Simulation summary

Lu1 Mg3 N3 O3 Y2 (C2/m, no. 12), on the lattice of Mg3LuSc2N3O3
functional: SevenNet-0 (machine-learned potential)
bulk modulus K: 219 GPa

Cu3 S4 Sb1 (P-43m, no. 215), -1% biaxial strain in the (110) plane
functional: SevenNet-l3i5 (machine-learned potential)
atomic volume: 21 Å³ per atom
measured: unstrained Cu3 S4 Sb1 (I-42m): volume 19.55 Å³/atom (diffraction)

Al1 C2 Ta1 W2 (P6_3/mmc, no. 194)
functional: LAK
remark: doubtful: it includes the strain energy of another functional's geometry
formation energy from the elements: -0.2 eV per atom

Cu2 Hg1 Pb1 S3 Se1 (Cm, no. 8)
functional: PBEsol
atomic volume: 22 Å³ per atom

Ge2 Mo1 Si4 Ti2 (C222, no. 21), +0.75% biaxial strain in the (100) plane
functional: r²SCAN-L
D(E) averaged from about 0.2 eV below to about 0.2 eV above EF: 0.316 states/eV per atom

Ba3 Nb2 O9 Ti1 (P-3m1, no. 164), at 20 GPa
functional: PBEsol
atomic volume: 12 Å³ per atom

fcc argon (Fm-3m, no. 225)
functional: HSE12+SOC
computed min. direct gap: 10.62 eV
median optical excitation energy: 17.00 eV
measured: band gap 14.2 eV (exciton series limit in absorption and reflection)

U3Si2B2 (I4/mmm)
functional: MACE-MPA-0 (machine-learned potential)
elastic stiffness c44: 41.94 GPa
Poisson's ratio from the Hill-averaged bulk and shear moduli: 0.278
longitudinal sound speed in the polycrystalline material: 3.570 km/s
transverse sound velocity vt of the polycrystalline aggregate: 1.980 km/s
Debye temperature from elastic constants: 257.2 K

Br2 I4 Nb1 Rb2 (C2/m, no. 12), +0.5% uniaxial strain along [100]
functional: SevenNet-0 (machine-learned potential)
atomic volume: 42 Å³ per atom

Fe2AlB2 (Cmmm), +1.8% shear strain between [100] and [001]
functional: PBEsol
nearest-neighbor distance averaged over all atoms: 1.990 angstrom
minimum first-shell distance around B: 1.743 angstrom
largest B–ligand distance in the first coordination shell: 1.743 angstrom

willemite-II trisilicon tetranitride, +1.5% biaxial strain in the (001) plane
functional: LDA
average high-frequency dielectric constant: 4.738
directionally averaged long-wavelength refractive index: 2.177
birefringence (ne − no): -0.013
measured: unstrained Si3N4 (amorphous): refractive index 2.05 (infrared); unstrained Si3N4 (phase not stated): electronic permittivity 4

Ba1 Pb2 Rb2 Te4 (C2/m, no. 12)
functional: AM05
effective mass of electrons: 0.22 m_e

C3 Ge2 Si5 (P3m1, no. 156)
functional: rev-vdW-DF2
computed energy band gap: 0.0 eV

WCu4 (R-3m)
functional: PET-OMat-S (machine-learned potential)
frequency of the lowest Γ-point optical mode (negative values denote imaginary frequencies): 60.88 1/cm

Cd1 Pd7 (Fm-3m, no. 225)
functional: GFN1-xTB (tight binding)
atomic volume: 16 Å³ per atom

Ga3 Pd1 Sn2 Zn3 (P-62m, no. 189)
functional: PET-MAD-S 1.6 (machine-learned potential)
remark: doubtful: it relaxed to a cell whose proportions differ from the given one's by over 8%
atomic volume: 19 Å³ per atom

Al1 C1 W2 (P6_3/mmc, no. 194)
functional: r²SCAN
atomic volume: 13 Å³ per atom

Tl2PuCl6 (P-3m1)
functional: PBEsol+SOC
magnetic moment per atom: 0.4 μB per atom

Mg1 Mn2 O5 Sn2 (Cm, no. 8)
functional: HISS
remark: not the ground state
maximum atom-resolved spin moment: 4.219 Bohr magnetons

rubidium ferrate(VI) (Rb2FeO4) (Cmcm, no. 63)
functional: PBEsol
magnetic moment per atom: 0.3 μB per atom

C6H6S6 (P21/c)
functional: HSE06+D3(BJ)
computed min. direct gap: 3.358 eV
harmonic average of the effective mass of holes over crystal directions: 3.561 m_e

Ba2 In1 O1 Sr1 (P4/mmm, no. 123)
functional: MACE-MPA-0 (machine-learned potential)
remark: without LO-TO splitting
maximum zone-center phonon frequency (no LO-TO splitting): 188 1/cm

Ce1 Gd2 In3 (P4/mmm, no. 123)
functional: PET-OMat-S (machine-learned potential)
frequency of the lowest Γ-point optical mode (negative values denote imaginary frequencies): 54.34 1/cm

Cu5 Ta1 Ti4 (P4/mmm, no. 123)
functional: PET-OMat-S (machine-learned potential)
bulk modulus K: 129 GPa